DFT results

Compound	Symmetry	System	Functional	Remark	Result	experiment
CoNiSi4	R-3m	Cu_Si center (10-fold site), on 1 of 16 sublattice sites	LDA	doubtful: it includes the strain energy of another functional's geometry	substitution energy E_sub 1.4 eV	-
Li2TaNbO6	R-3	-	r²SCAN	-	mean atomic volume 11 A^3/atom	-
InGaSe2	P-3m1	2D form, 4 layers thick	HSE06@PBE	-	valence band maximum below the vacuum level 5.8 eV	-
ZnSiSb2	R3m	Al_Si center, on 1 of 13 sublattice sites	GGA-PBE	-	average DOS within approximately ±0.4 eV of the Fermi level 0.214 states/eV per atom	-
Zn5Se2Te3	R3m	(11-20) surface, slab thickness = 8.5 Å	WC	-	valence band maximum below the vacuum level 5.4 eV	-
HfSn2Se6	C2/m	2D form, 1L	GGA-PBE	-	valence band maximum below the vacuum level 5.9 eV	-
Li2PNO2	Cmc21	N_i× center, 48-atom cell, chemical potentials of the pure elements	SevenNet-l3i5 (machine-learned potential)	-	formation energy 3.3 eV	-
WN	P63mc	(10-10) surface, slab thickness = 7.5 Å	r²SCAN	doubtful: the cells may differ in a second way, such as a distortion that only some of them made, so their differences needn't come from the stated change	electron work function 4.4 eV	WN (phase not stated): work function 5 eV (capacitor top electrode material)
epsilon-Fe	-	(0001) surface, slab thickness = 9.6 Å	LDA	doubtful	electron work function 5.2 eV	Fe (Im-3m): work function 4.7 eV (approximate value, photoelectric)
Sb2STe2	C2/m	Bi_Te center (2-fold site), doped with 8.33% bismuth	SCAN	-	average DOS within approximately ±0.4 eV of the Fermi level 0.120 states/eV per atom	-
hcp Cd	P63/mmc	(0001) surface, slab thickness = 10.6 Å	SevenNet-0 (machine-learned potential)	-	surface energy γ 0.3 J m-2	Cd (phase not stated): mean surface energy 0.67 J/m² (573 K)
RuNiAl3	I4mm	(100) surface, slab thickness = 7.6 Å	GGA-PBE	-	electron work function 4.2 eV	-
wurtzite AlN	P63mc	O substituting for N, 25% O	B3LYP	-	calculated max. energy gap near EF 2.753 eV; calculated ε(lowest unoccupied) − ε(highest occupied) 0.000 eV	undoped AlN (hexagonal, P63mc): band gap 6.0 eV
VPt3Se8	P-3m1	-	LDA	doubtful: it includes the strain energy of another functional's geometry	formation energy from the elements -0.4 eV per atom	-
BiSbSeTe2	P21/m	-	HSEsol	-	calculated Eg^dir 0.446 eV	-
Ga2TeSe	P-3m1	2D form, 4 layers thick	LDA	-	valence band maximum below the vacuum level 4.7 eV	-
AlZr	P-6m2	(11-20) surface, slab thickness = 7.7 Å	r²SCAN	doubtful: it includes the strain energy of another functional's geometry	surface energy γ 1.3 J m-2	-
Cd2SeTe	P3m1	(11-20) surface, slab thickness = 9.1 Å	HSE	-	valence band maximum below the vacuum level 6.1 eV	-
Ge	I41/amd	neutral O interstitial, under +0.5% of biaxial strain in the (001) plane, 32-atom cell, from the pure elements	MACE-MPA-0 (machine-learned potential)	-	formation energy -1.3 eV	-
KCu3S2	C2/m	(100) surface, 13.2 Å film	GGA-PBEsol	-	surface energy γ 0.5 J m-2	-
cubic ZrN	-	(001) surface, slab thickness = 13.7 Å	GGA-PBE	doubtful: it includes the strain energy of another functional's geometry	surface energy γ 1.3 J m-2	-
KPb2	Fd-3m	-	PET-OMat-S (machine-learned potential)	-	formation energy from the elements -0.2 eV per atom	-
Sc5InN6	Cmmm	-	PET-MAD-S 1.6 (machine-learned potential)	-	polycrystalline shear modulus in the Voigt-Reuss-Hill approximation 148.5 GPa; Hill-averaged Young's modulus 353.8 GPa; Poisson's ratio (Voigt–Reuss–Hill average) 0.191; longitudinal sound velocity vl (polycrystalline) 8.740 km s⁻¹; polycrystalline shear wave velocity 5.401 km s⁻¹; θD from the mean sound velocity 785.4 K	-
GaAl4P3As2	Imm2	(100) surface, slab thickness = 5.9 Å	GGA-PBE	-	electron affinity χ 5.0 eV	-
Ga2AlAsSb2	Imm2	(010) surface, slab thickness = 8.5 Å	LAK	-	valence band maximum below the vacuum level 4.8 eV	-
Cu2Zn	I4/mmm	(100) surface, slab thickness = 6.6 Å	GGA-PBE	doubtful: it includes the strain energy of another functional's geometry	surface energy γ 1.4 J m-2	-
LiCd	Fd-3m	(110) surface, 9.2 Å film	PBE+D3(BJ)	-	electron work function 3.9 eV	-
romarchite (SnO)	-	2D form, 1L	PBE+D3(BJ)	-	calculated band gap 3.0 eV	SnO (P4/nmm): optical gap 4.2 eV (nanostructure, 1 layer, electron energy-loss onset)
Ru	-	(0001)-oriented film, ~13 Å thick, outermost Ru replaced by Pd	r²SCAN	-	average DOS within approximately ±0.2 eV of the Fermi level 1.007 states/eV per atom	-
Ge3Si3N8	Pm	V_Ge× center (site 3 of 3), 28-site supercell	GGA-PBEsol	-	total magnetization of the cell 3.999 Bohr magnetons; maximum site-projected spin moment 0.704 Bohr magnetons	-
ThCl4	I41/amd	(110) surface, slab thickness = 14.9 Å	r²SCAN	-	⟨dNN⟩ 2.701 angstrom; film thickness measured between the outermost atomic centers 15.29 angstrom; shortest interatomic contact 2.549 angstrom	-
VNbO5	C2/m	-	r²SCAN	-	electron effective mass 0.68 m_e	-